Q: What does PBE give for the (110) surface of zinc-blende InP (F-43m) (16.9 Å film)?
A: The ionization potential (IP) is 5.2 eV.
Experiment gives it an ionisation energy of 5.69 eV ((110) face, photothreshold).

Q: What does PBE give for the diamond-cubic germanium(1 1 1) surface (Fd$\bar{3}$m) (hydrogen-terminated film, 6.6 Å thick)?
A: The ionization potential (IP) is 4.7 eV.

Task: estimate the r²SCAN result for the (10-10) surface of wurtzite GaAs (P63mc) (13.7 Å film).
Answer: average nearest-neighbor distance ⟨d$_{NN}$⟩ 2.424 Å, distance between the top and bottom atomic planes of the slab 12.03 Å and minimum interatomic distance 2.355 Å

Q: What does optB88-vdW give for the ordered ZnS$_{0.5}$Se$_{0.5}$(11$\bar{2}$0) surface (R3m) (film thickness 7.9 Å)?
A: The calculated smallest valence-to-conduction band gap at the same k-point is 1.987 eV.

Q: What does r²SCAN give for a neutral Cl vacancy (6-fold site) in Suzuki-type Li6MgCl8 (Fm-3m) (30-atom cell, from the pure elements) (remark: doubtful: it includes the strain energy of another functional's geometry)?
A: The ΔE$_{f}$ is 5.0 eV.

Task: estimate the PBEsol result for a neutral vacancy on the lanthanum sublattice in hexagonal lanthanum oxysulfide (P$\bar{3}$m1) (calculated in a cell of 30 atoms).
Answer: mean radial displacement of the defect's first coordination shell (positive outward) 0.352 Å and maximum host-atom displacement 0.374 Å

Q: What does PBEsol give for MgZnSe2 (R3m)?
A: The mean atomic volume is 24 Å³/atom.

Q: What does PBEsol give for a neutral vacancy on the magnesium sublattice in ordered MgS$_{0.5}$Se$_{0.5}$ (P$\bar{4}$m2) (calculated in a cell of 32 atoms)?
A: The total spin moment m$_{s}$ of the cell is 2 μ_B and the maximum local spin moment is 0.280 μ_B.

Q: What does PBE give for the (100) surface of CoAl6 (C2/m) (8.6 Å film)?
A: The average nearest-neighbor distance ⟨d$_{NN}$⟩ is 2.483 Å, the distance between the top and bottom atomic planes of the slab is 7.614 Å and the minimum interatomic distance is 2.397 Å.

Task: estimate the HSE03 result for a two-dimensional crystal of ordered W$_{0.75}$Mo$_{0.25}$S$_{1.5}$Se$_{0.5}$ (Cm) (thickness 1 layer) (remark: doubtful).
Answer: ionization potential (IP) 6.1 eV

Task: estimate the PBE result for ordered Na$_{1.75}$Li$_{0.25}$Se (P$\bar{4}$3m).
Answer: E$_{form}$ -1.1 eV/atom

Task: estimate the r²SCAN result for a neutral vacancy on the aluminum sublattice (next to 8 Al, 2 Ta and 2 Ti) in TiTaNbAl$_{9}$ (Fmm2) (calculated in a cell of 36 atoms).
Answer: mean radial displacement of the defect's first coordination shell (positive outward) -0.043 Å and maximum host-atom displacement 0.161 Å

Q: What does HSE06@PBE give for Cs$_{2}$LiInCl$_{6}$ (P4/mmm)?
A: The calculated electronic band gap is 2.3 eV.

Task: estimate the PBEsol result for a neutral vanadium-on-strontium antisite defect in Sr$_{2}$ScVO$_{6}$ (I4/m) (calculated in a cell of 30 atoms) (remark: doubtful).
Answer: maximum local spin moment 1.342 μ_B

Task: estimate the vdW-DF result for ordered Mg$_{1.5}$Zn$_{0.5}$SiO$_{4}$ (P$\bar{3}$m1).
Answer: calculated electronic band gap 3.8 eV

Task: estimate the LDA result for a neutral vacancy on the hafnium sublattice in HfNbCN (R3m) (calculated in a cell of 28 atoms).
Answer: DOS within ~0.4 eV of E$_{F}$ 0.260 states/eV per atom

Task: estimate the LDA result for the (110) surface of MnAl (P4/mmm) (7.7 Å film) (remark: doubtful: it includes the strain energy of another functional's geometry).
Answer: surface energy σ 2.3 J m-2

Q: What does r²SCAN give for the CeNi$_{2}$SiGe(1 0 0) surface (I4mm) (film thickness 6.1 Å)?
A: The work function Φ is 3.9 eV.

Q: What does r²SCAN give for the BaFe$_{2}$PAs(1 0 0) surface (I4mm) (film thickness 3.8 Å) (remark: doubtful)?
A: The work function Φ is 4.2 eV.

Task: estimate the r²SCAN+SOC result for the 1T-platinum ditelluride(10$\bar{1}$0) surface (film thickness 14.0 Å) (remark: doubtful: it includes the strain energy of another functional's geometry).
Answer: surface energy σ 0.6 J m-2

Q: What does PBEsol give for a (11$\bar{2}$0) slab of lanthanum yttrium oxide (LaYO$_{3}$) (P3m1) (film thickness 5.7 Å)?
A: The ionization potential (IP) is 3.9 eV.

Q: What does PET-OMat-S (machine-learned potential) give for the anti-NiAs-type niobium nitride(11$\bar{2}$0) surface (film thickness 7.5 Å)?
A: The surface energy σ is 2.3 J m-2.

Task: estimate the PBE result for nitrogen-site sulfur (site 5 of 6) in GaAl$_{2}$N$_{3}$ (P3m1) (1/24 substitution).
Answer: a 3.184 Å, c lattice constant 15.49 Å, mean dopant–neighbour distance over the 4 closest atoms 2.269 Å and volumetric strain based on volume per atom 2.992 %

Q: What does PBE+D3(BJ) give for a sheet of Ga2TeSe (P-3m1) (2 layers)?
A: The CBM depth below vacuum is 4.3 eV.

Task: estimate the HSEsol result for ordered PdTe$_{0.25}$Se$_{0.75}$S (P1) (remark: doubtful: it includes the strain energy of another functional's geometry).
Answer: mixing energy relative to PdSeS and PdTeS in the Pca21 structure -3.429 meV per atom

Q: What does rev-vdW-DF2 give for a (010) film of Ta2AsP (about 8 Å thick ({100} on the underlying tetragonal axes), with Ge for the outermost As)?
A: The DOS within ~0.2 eV of E$_{F}$ is 0.621 states/eV per atom.

Task: estimate the non-SCC DFTB (tight binding) result for α-cristobalite SiO2 (P41212).
Answer: mean atomic volume 14 Å³/atom
In experiments on SiO2 (P41212), the volume is 14.35 Å³/atom (diffraction).

Task: estimate the PBEsol result for ordered Mg$_{1.5}$Cd$_{0.5}$HF$_{3}$ (C2/m).
Answer: crystal density 3.457 g/cm^3, average nearest-neighbor distance ⟨d$_{NN}$⟩ 1.924 Å, a 6.827 Å, unit-cell edge length b 6.930 Å, c lattice constant 6.135 Å and angle between the a and c axes of the conventional cell 94.24 deg

Task: estimate the PBE result for Mg$_{2}$Y$_{3}$Lu (C2).
Answer: mean atomic volume 29 Å³/atom

Task: estimate the r²SCAN result for a neutral vacancy on the nickel sublattice (site 5 of 5) in Mn$_{3}$Co$_{2}$Ni$_{7}$ (P2/m) (24-site supercell, all Δμ = 0 relative to the elemental phases).
Answer: ΔE$_{f}$ 2.0 eV

Q: What does HSE06@PBE give for a (0 0 1) slab of hafnium oxysulfide (HfOS) (P2$_{1}$3) (film thickness 5.6 Å)?
A: The calculated smallest valence-to-conduction band gap at the same k-point is 3.883 eV.

Q: What does PBEsol give for the Ti$_{2}$NbN$_{3}$(0 0 1) surface (I4/mmm) (film thickness 6.4 Å)?
A: The DOS within ~0.2 eV of E$_{F}$ is 0.349 states/eV per atom.